Experiment gives unstrained AgCl (Fm-3m) a smallest direct gap of 5.15 eV (single crystal, direct transition at zone centre). GFN1-xTB (tight binding) gives rock-salt silver monochloride (+1.5% uniaxial strain along [110], other dimensions held) a computed minimum direct band gap of 3.093 eV. HSE06@PBE gives AlBiO3 (No. 160) (-3% biaxial strain in the (0001) plane) a computed minimum direct band gap of 3.951 eV. WC gives a two-dimensional (2D) nanosheet of germanium monophosphide (+2.25% biaxial strain in its plane) a computed minimum direct band gap of 1.690 eV. In the lab, SnCsBrI2 (alloy, Pm-3m) shows a band gap of 1.37 eV (film, optical absorption onset). PBE+D3 gives SnCsBrI2 perovskite (No. 123) (+1.5% biaxial strain in the (001) plane) a computed minimum direct band gap of 0.411 eV. HSE06@PBE gives Mg4SSe3 (No. 6) a computed minimum direct band gap of 3.729 eV. HSE06 gives hafnium(IV) silicate (No. 216) (on the lattice of TiSiO4) a computed minimum direct band gap of 6.512 eV. PBE gives Ga3Sc4BN8 (No. 6) (at 6 GPa) a computed minimum direct band gap of 2.393 eV. When GaSe (P-6m2) is measured, the smallest direct gap is 2.02 eV (2H epsilon layered hexagonal, 300 K, optical absorption). PBE+D4 predicts that ε-gallium monoselenide has a computed minimum direct band gap of 0.759 eV. PBE0@PBE predicts that cubic perovskite calcium metastannate (No. 221) has a computed minimum direct band gap of 5.230 eV. Experimentally, H2O (ice, P63/mmc) has an optical gap of 7.4 eV (ultraviolet absorption edge). PBEsol+D3 gives H2O (I41/amd) a computed minimum direct band gap of 5.755 eV. When unstrained Si3N4 (γ, spinel, Fd-3m) is measured, the band gap is 5.05 eV. GFN1-xTB (tight binding) gives beta-trisilicon tetranitride (+0.5% biaxial strain in the (0001) plane) a computed minimum direct band gap of 5.084 eV. HSE06@PBE predicts that SrMgSe2 (R-3m) (-0.75% biaxial strain in the (0001) plane) has a computed minimum direct band gap of 3.394 eV. Experimentally, unstrained AlN (P63mc) has a band gap of 6.0 eV (direct). HSE06 predicts that wurtzite aluminium nitride (-0.75% uniaxial strain along [11-20]) has a computed minimum direct band gap of 5.612 eV. Measurements on unstrained AlAs (F-43m) find a smallest direct gap of 3.0 eV (298 K). GW (G0W0 from PBE) predicts that zinc-blende aluminium arsenide (-4.5% biaxial strain in the (001) plane) has a computed minimum direct band gap of 2.658 eV. HSE06@PBE predicts that AuCsBr2Cl (No. 8) (at 1 GPa) (remark: doubtful: the step to a band edge, which was taken from another method's bands, may not hold here) has a computed minimum direct band gap of 0.420 eV. PBE predicts that NbTaO5 (No. 11) (-1.5% biaxial strain in the (001) plane) has a computed minimum direct band gap of 2.611 eV. Measurements on SiO2 (P42/mnm) find an optical gap of 8.75 eV (single crystal, 290 K, optical absorption threshold). GW (G0W0 from PBE) gives SiO2 (Fd-3m) a computed minimum direct band gap of 8.488 eV. HSE06@PBE gives HfSiC2 (P63mc) a computed minimum direct band gap of 1.794 eV. In the lab, WS2 (R3m) shows a smallest direct gap of 2.06 eV (3R, 77 K, A exciton transition energy, exciton binding not added). GLLB-SC predicts that rhombohedral tungsten(IV) sulfide has a computed minimum direct band gap of 2.271 eV. Experiment gives In5P3As2 (alloy, F-43m) a band gap of 0.93 eV (film, 4 K, photoluminescence). HSE06 predicts that In5P3As2 (No. 119) has a computed minimum direct band gap of 1.010 eV. r2SCAN predicts that Ag2Na4SbAs (No. 38) has a computed minimum direct band gap of 0.956 eV. HSEsol gives Al3Sc2CuO8 (No. 1) a computed minimum direct band gap of 3.628 eV. HSE06 gives SnTiSr2O6 (No. 123) a computed minimum direct band gap of 3.676 eV. HSE06 gives ScInAl2N4 (P3m1) (-2.25% biaxial strain in the (11-20) plane) a computed minimum direct band gap of 2.783 eV. PBE+D3(BJ) gives GeSiO4 (No. 5) (+1.5% biaxial strain in the (001) plane) a computed minimum direct band gap of 4.139 eV. HSE06@PBE predicts that AlBN2 (No. 8) (+1.6% biaxial strain in the (100) plane) has a computed minimum direct band gap of 4.595 eV. HSE06 gives lead zirconium oxide (No. 99) a computed minimum direct band gap of 3.707 eV. HSE06@PBE predicts that LiNaS2 (No. 156) has a computed minimum direct band gap of 2.256 eV. In the lab, MoWS2Se2 (alloy, P63/mmc) shows an optical gap of 1.74 eV (nanostructure, UV-Vis absorbance). HSE06@PBE predicts that MoWS2Se2 (No. 6) (+3% biaxial strain in the (001) plane, other dimensions held) has a computed minimum direct band gap of 1.296 eV. r²SCAN+rVV10 gives SnPbS2 (No. 166) (remark: doubtful: the gap is so narrow that the bands may be crossed or inverted) a computed minimum direct band gap of 0.097 eV. In the lab, unstrained SnS2 (CdI2 type, P-3m1) shows a smallest direct gap of 2.88 eV (single crystal, forbidden direct transitions, optical absorption). HSEsol predicts that stannic sulfide (No. 227) (+2% uniaxial strain along [110]) has a computed minimum direct band gap of 2.006 eV. Experiment gives SnO2 (P42/mnm) a band gap of 3.6 eV (300 K, optical). LDA predicts that rutile tin(IV) oxide has a computed minimum direct band gap of 0.831 eV.